{"compound": "MgSiF6", "space_group": "P312", "method": "DD-r²SCANH", "computed band gap Eg [eV]": 14.9}
{"compound": "OsTeSe", "space_group": "Pmn21", "method": "r2SCAN meta-GGA", "crystal density [g/cm3]": 10.51, "decomposition energy (negative if stable) [meV atom⁻¹]": 32, "E_coh per atom [eV atom⁻¹]": 4.48}
{"compound": "NaCdAuO2", "space_group": "C2/m", "method": "r²SCAN+rVV10", "crystal density [g/cm3]": 8.52, "decomposition energy (negative if stable) [meV atom⁻¹]": 19, "E_coh per atom [eV atom⁻¹]": 3.47}
{"compound": "YCuSb2", "space_group": "P4/nmm", "method": "r2SCAN meta-GGA", "crystal density [g/cm3]": 7.19, "decomposition energy (negative if stable) [meV atom⁻¹]": 0, "E_coh per atom [eV atom⁻¹]": 3.98, "Fermi-level density of states [per eV per atom]": 0.30}
{"compound": "Re2RuB2", "space_group": "P63/mmc", "system": "NSP calculation", "method": "r2SCAN meta-GGA", "computed band gap Eg [eV]": 0.0}
{"compound": "ReNClF4", "space_group": "P-1", "method": "r²SCAN+rVV10", "crystal density [g/cm3]": 4.73, "E_coh per atom [eV atom⁻¹]": 4.23}
{"compound": "PdPt3Al2", "space_group": "P21/m", "system": "NSP calculation", "method": "DFT (PBE)", "cell volume per atom [Å³/atom]": 15}
{"compound": "Zr5Rh2In4", "space_group": "Pbam", "method": "r2SCAN meta-GGA", "crystal density [g/cm3]": 8.23, "decomposition energy (negative if stable) [meV atom⁻¹]": -37, "E_coh per atom [eV atom⁻¹]": 5.09, "Fermi-level density of states [per eV per atom]": 0.27}
{"compound": "LaOsI", "space_group": "P-3m1", "system": "compare: mixture", "method": "PBE against the same mixture", "PBE decomposition energy Ed (compound minus competing-phase mixture) [meV atom⁻¹]": 38}
{"compound": "O3-type NaCrO2", "method": "r²SCAN+U", "cell volume per atom [Å³/atom]": 10}
{"compound": "InOCl", "space_group": "Pmmn", "method": "r2SCAN meta-GGA", "computed band gap Eg [eV]": 3.1}
{"compound": "La2Sn5", "space_group": "Cmmm", "method": "DFT (PBE)", "cell volume per atom [Å³/atom]": 29, "expt.": "volume = 27.70 Å³/atom (293 K, diffraction)"}
{"compound": "monoclinic NaSbS2", "method": "r2SCAN meta-GGA", "E_form [eV atom⁻¹]": -0.8}
{"compound": "NdZrAs", "space_group": "P4/nmm", "method": "r²SCAN+rVV10", "remark": "4f moments left out", "maximum on-site magnetic moment [Bohr magnetons]": 0.19, "magnetisation μ0M [T]": 0.09, "unsigned degree of spin polarisation at EF [%]": 15, "E(lowest non-FM order) − E(FM) [meV per magnetic atom]": 6}
{"compound": "HfAuTl", "space_group": "F-43m", "method": "r2SCAN meta-GGA", "magnetization M [Bohr magnetons per atom]": 0.0}
{"compound": "LaRh3B", "space_group": "Pm-3m", "method": "r2SCAN meta-GGA", "maximum on-site magnetic moment [Bohr magnetons]": 0.20, "magnetisation μ0M [T]": 0.08, "unsigned degree of spin polarisation at EF [%]": 30, "E(lowest non-FM order) − E(FM) [meV per magnetic atom]": 2}
{"compound": "ZrTi2Nb", "space_group": "Pmmn", "method": "DFT (PBE)", "E_form [eV atom⁻¹]": 0.1}
{"compound": "Ti4Ni3", "space_group": "P6/mmm", "method": "r2SCAN meta-GGA", "cell volume per atom [Å³/atom]": 14}
{"compound": "RbFeMo2O8", "space_group": "P-3", "method": "r²SCAN+U", "magnetization M [Bohr magnetons per atom]": 0.0}
{"compound": "Rh8Hg3Zn2Sn3", "space_group": "Pm-3m", "method": "r2SCAN meta-GGA", "shear elastic modulus [GPa]": 63, "Young's modulus [GPa]": 169}
{"compound": "Cs3Co3FeO8", "space_group": "P-4", "method": "PBE+U", "magnetization M [Bohr magnetons per atom]": 0.1}
{"compound": "Cs3FeO4", "space_group": "Fmm2", "method": "r²SCAN+U", "computed band gap Eg [eV]": 1.0}
{"compound": "Bi3CuO4Br2", "space_group": "Amm2", "method": "r²SCANh", "computed smallest valence-to-conduction band separation at the same k-point [eV]": 0.76, "crystal density [g/cm3]": 7.91}
{"compound": "LiF", "space_group": "P-6m2", "method": "r2SCAN meta-GGA", "E_form [eV atom⁻¹]": -3.2, "expt.": "LiF (Fm-3m): formation enthalpy = -616 kJ/mol (298 K)"}
{"compound": "Cs2NiAs2", "space_group": "Cmcm", "method": "r²SCANh", "computed band gap Eg [eV]": 1.4}
{"compound": "Rh2NbSn", "space_group": "I4/mmm", "method": "DFT (PBE)", "magnetization M [Bohr magnetons per atom]": 0.0}
{"compound": "LaMnC", "space_group": "P42/nnm", "method": "r2SCAN meta-GGA", "crystal density [g/cm3]": 5.93, "decomposition energy (negative if stable) [meV atom⁻¹]": 54, "E_coh per atom [eV atom⁻¹]": 5.10, "Fermi-level density of states [per eV per atom]": 0.40}
{"compound": "YFeO4", "space_group": "I41/amd", "method": "DFT (PBE)", "E_form [eV atom⁻¹]": -2.1}
{"compound": "NbMoC2", "space_group": "P63/mmc", "method": "DFT (PBE)", "cell volume per atom [Å³/atom]": 11}
{"compound": "Zr3Ni3Bi4", "space_group": "I-43d", "system": "no spin", "method": "DFT (PBE)", "E_form [eV atom⁻¹]": -0.3}
{"compound": "PdCl2", "space_group": "Pmma", "method": "DFT (PBE)", "magnetization M [Bohr magnetons per atom]": 0.0}
{"compound": "CsPSO6", "space_group": "P21/m", "system": "temperature: 300", "method": "r²SCAN+rVV10", "fractional four-phonon contribution to the inverse lifetime of heat-carrying phonons at room temperature from Boltzmann transport theory at the r2SCAN level [%]": 18, "κ-weighted median phonon MFP (r2SCAN, BTE, 300 K) [nm]": 4.8}